Calculations on TiSiO4 (Cmmm) with DFT-LDA (remark: without LO-TO splitting) yield a highest zone-center phonon frequency of 872 cm⁻¹.

Calculations on Li2InCl5 (I4/m) with DFT (PBE) (remark: without LO-TO splitting) yield a highest zone-center phonon frequency of 486 cm⁻¹.

When unstrained Al2O3 (corundum, R-3c) is measured, the highest zone-centre phonon is 751 cm⁻¹ (ceramic, Raman backscattering). Calculations on theta-Al2O3 (C2/m) (+3% biaxial strain in the (001) plane, other dimensions held) with DFT (PBEsol) (remark: without LO-TO splitting) yield a highest zone-center phonon frequency of 783 cm⁻¹.

With vdW-DF, we obtain for α-diplatinum silicide (+2.4% (110) biaxial strain) (remark: doubtful: the differences between the cells may be largely numerical noise or rounding; without LO-TO splitting) a highest zone-center phonon frequency of 276 cm⁻¹.